DFT results

compound  symmetry  system  theory  result  measured
layered perovskite Sr2TiO4  -  +4.5% [110]/[001] shear strain  HSE06  calculated smallest direct gap 3.652 eV; energy relative to the unstrained cell 6.406 meV/atom; shear stress 3.368 GPa  -
BaMg2LaFe  P4/mmm, No. 123  under biaxial strain of -2% in the (001) plane  r²SCAN  strain normal to the (001) plane 0.773 %  -
ordered Hf0.5Zr0.5Al2  F-43m, No. 216  -  vdW-DF2  formation energy -0.47 eV per atom  -
Au5In  P2/m, No. 10  -  PBEsol  formation energy -0.09 eV per atom  -
Sr3Fe2O4Br2  I4/mmm, No. 139  -  PET-OMat-S (machine-learned potential)  bulk modulus 38 GPa  -
Ba3Sc2Bi4  C2/m, No. 12  under biaxial strain of -0.75% in the (100) plane  GW (G0W0@PBE)  calculated band gap 1.07 eV  -
Mg3TeSe2  Immm  -1% biaxial strain in the (010) plane  HSE06  longest distance from Se to its first shell of neighbours 2.841 Å; strain normal to the (010) plane 0.609 %  -
Fe3Sn  P6_3/mmc, No. 194  +1% biaxial strain in (10-10), no Poisson relaxation  PBEsol  net magnetic moment 1.66 μB per atom  Fe3Sn (P63/mmc): net moment 1.7 μB/atom (at 2 K, by SQUID magnetometry, on a single crystal)
SnCd4Se4Te  R3m, No. 160  -  r²SCAN  density of states within about 0.2 eV of the Fermi level 0.126 states/eV per atom  -
WPtS2Se2  Pm, No. 6  -  r²SCAN+D3(BJ)  density of states within about 0.2 eV of the Fermi level 0.573 states/eV per atom  -
CoAl3  P6_3/mmc, No. 194  uniaxial strain ε = +2.25% along [0001]  HSE12s  volume 13.7 Å³ per atom  -
La6GeSb2  Amm2, No. 38  -  HSE06  density of states within about 0.2 eV of the Fermi level 0.910 states/eV per atom  -